First-principles data

Within r²SCAN, the (11-20) surface plane of GaN2PZr4 in P-6m2 (6.6-Å-thick slab) is found to have a calculated band gap of 0.0 eV.

AgLa2Ni2 in P4/mbm was studied in PBEsol, where its atomic volume equals 21 Å3/atom.

Within r²SCAN, a Zn-on-Tl substitution (ZnTl) in MnSnTe4Tl2 in I-42m (1 of 8 replaced) (remark: not the ground state) is found to have a net μ_spin per cell of 19 μB and a maximum local spin moment of 4.508 μB.

chalcopyrite CuGaS2 in I-42d was studied in mBEEF, where its calculated widest gap in the density of states around EF equals 1.334 eV and its calculated energy gap between occupied and unoccupied states equals 1.334 eV. Experimentally, it has a band gap of 2.48 eV (chalcopyrite, polycrystal, 300 K, direct, photoacoustic spectroscopy).

Within PET-OMAD-S (machine-learned potential), a neutral Al-on-Ga antisite (site 2 of 3) in In3Ga3AlAs7 in P1 (28-atom cell, from the pure elements) is found to have an E_f of -0.2 eV.

Within AM05, the (1 0 0) surface plane of KRbS4Sb2 in C2 (7.6-Å-thick slab) is found to have a calculated minimum direct energy gap of 1.939 eV.

The (1 0 0) surface plane of InIr in C2/m (6.5-Å-thick slab) was studied in r²SCAN (remark: doubtful: the cells may differ in a second way, such as a distortion that only some of them made, so their differences needn't come from the stated change), where its E_surf equals 1.0 J m-2.

A N-on-S substitution (N_S) (next to 2 Hf and 1 V) in Hf2S8VZr in P2/m (1 of 16 replaced) was studied in r²SCAN (remark: doubtful: it includes the strain energy of another functional's geometry), where its substitutional energy equals 0.9 eV.

Within optPBE-vdW, a neutral vacancy on the Ir sublattice (VIr) (next to 12 Ir) in AlIr7 in Fm-3m (32-atom supercell, Al-rich conditions) (remark: doubtful) is found to have an E_f of 2.0 eV.

Within PBEsol, a (001) film of CrAl2 (about 12 Å thick, with In for the outermost Al) is found to have an average nearest-neighbor distance of 2.633 Å, a z_max − z_min of the atomic positions of 10.60 Å and a substituent–host NN distance in the slab of 2.788 Å.

A Cr-on-Ge substitution (CrGe) in CuGeInO4 in Cc (1 of 4 replaced) was studied in r²SCAN, where its net μ_spin per cell equals 2 μB.

BaSi2 in C2/m was studied in r²SCAN, where its atomic volume equals 26 Å3/atom. Experiment gives BaSi2 (P-3m1) a volume of 25.20 Å³/atom (diffraction).